* silver gallium disulfide, (110) film, about 8 Å thick (on the ordered crystal's own axes), with Te for the outermost S: DFT (PBE) electron affinity 3.9 eV
* ordered Zr0.25Hf0.75O2(1 0 0) in Cmmm, 6.8 Å film: DFT (PBEsol) electron affinity 3.5 eV
* YLuCl6, S substituting for Cl (S_Cl) in a sheet, 1 in 24: RPBE electron affinity 6.2 eV
* ordered Sn0.5Si0.5O2(0 1 0) in Cmmm, 9.7 Å film: DFT (PBE) electron affinity 5.6 eV
* Li2ZrN2 in P-3m1, (10-11) surface, 5.0 Å film: DFT (PBEsol) electron affinity 1.2 eV
* titanium trisulphide, neutral S monovacancy (V_S) (4-fold site) in a sheet, 32-atom cell: hybrid DFT (HSE06) (remark: doubtful) electron affinity 4.6 eV
* hexagonal-diamond Ge in P63/mmc, (0001) surface, 6.7 Å film, hydrogen-capped: hybrid DFT (HSE06) electron affinity 3.8 eV
* Y2Si3N4O3(1 0 0) in P-42_1m, 3.8 Å film: HSE06@PBE electron affinity 2.1 eV
* Pb4SnSe5(1 1 0) in I4/mmm, 12.1 Å film: DFT (LDA) electron affinity 3.9 eV
* cubic boron monoarsenide(1 1 0), 10.1 Å film: PBEsol+D3 electron affinity 4.7 eV
* In3PAsSb in Imm2, (100) surface, 8.9 Å film: PBE+D3(BJ) electron affinity 4.0 eV
* Ge5Si(11-20) in P3m1, 6.1 Å film, hydrogen-capped: DFT (PBE) electron affinity 3.4 eV
* MgPbO2 in P4mm, sheet, 4 layers: HSE06@PBE (remark: doubtful) electron affinity 2.3 eV
* Ga3PAsSb in P3m1, (11-20) surface, 4.1 Å film: PBEsol+D3 electron affinity 3.6 eV
* zinc-blende aluminum monophosphide(1 1 0) in F-43m, 9.7 Å film: DFT (LDA) electron affinity 4.9 eV
* rock-salt RbCl in Fm-3m, (001) surface, 16.4 Å film: DFT (LDA) electron affinity 1.7 eV [experimental value: RbCl (Fm-3m): electron affinity 0.5 eV (film, photoelectric yield with synchrotron radiation)]
* wurtzite magnesium selenide(11-20) in P6_3mc, 4.2 Å film: optB88-vdW electron affinity 3.2 eV
* ordered GaP0.5As0.5(11-20) in P3m1, 7.8 Å film: HSE06@PBE electron affinity 3.5 eV
* GaAl2As3, (100) film, about 10 Å thick ({110} on the underlying cubic axes): DFT (PBEsol) electron affinity 4.5 eV
* HfZrS3Te in Cm, sheet, 5 layers: DFT (r2SCAN) (remark: doubtful) electron affinity 5.1 eV
* ordered Hf0.5Ti0.5O2(0 0 1) in P2/c, 7.6 Å film: DFT (PBE) electron affinity 3.6 eV
* ZnCl2 in R-3m, sheet, 4 layers: PBE+D3(BJ) electron affinity 3.5 eV
* Nb2W3S5Se5 in Cm, sheet, 1 layer: DFT (r2SCAN) (remark: doubtful) electron affinity 5.5 eV
* baddeleyite titanium(IV) oxide(1 0 0), 4.7 Å film: HSEsol electron affinity 4.9 eV [experimental value: TiO2 (phase not stated): electron affinity 4.2 eV (approximate, solar cell photoanode)]